According to r2SCAN+rVV10, Zn(CN)(NH2) (Pmc21) has an average volume per atom of 11 Å³ per atom.
Experimentally, TlAgSe (Pnma) has a density of 8.93 g/cm³ (TiNiSi type, X-ray diffraction). According to r2SCAN meta-GGA, TlAgSe (#62) has a crystallographic density D_x of 8.74 g/cc, an energy above the convex hull of competing phases of -10 meV/atom and a cohesive energy per atom of 2.81 eV atom⁻¹.
According to DD-r2SCANH with spin-orbit coupling, CsCuF4 (I4/mcm) has an offset of the lowest direct gap above the band gap computed with DD-r²SCANH of 0.00 eV.
According to r2SCAN meta-GGA, RbBiO2 (#15) has a magnetization M of 0.0 Bohr magnetons per atom.
At the r2SCAN meta-GGA level, CsPtTl (#11) (spin-unpolarized) shows an average volume per atom of 35 Å³ per atom.
At the r2SCAN+rVV10 with independent particles and HSE06's gap, at long wavelengths level, SiP2OF2 (#1) (gap: HSE06, wavelength: 589, thickness: 500) shows an index of refraction n(λ → ∞) at the independent-particle level of 2.20 and a long-wavelength birefringence in the independent-particle approximation of 0.594.
According to r2SCAN+D4, CuNbCl6 (#146) has an energy above the convex hull of competing phases of 15 meV/atom.
As measured, MgWO4 (P2/c) has a volume of 10.98 Å³/atom (diffraction). At the r2SCAN+rVV10 level, MgWO4 (C2/m) shows an average volume per atom of 13 Å³ per atom.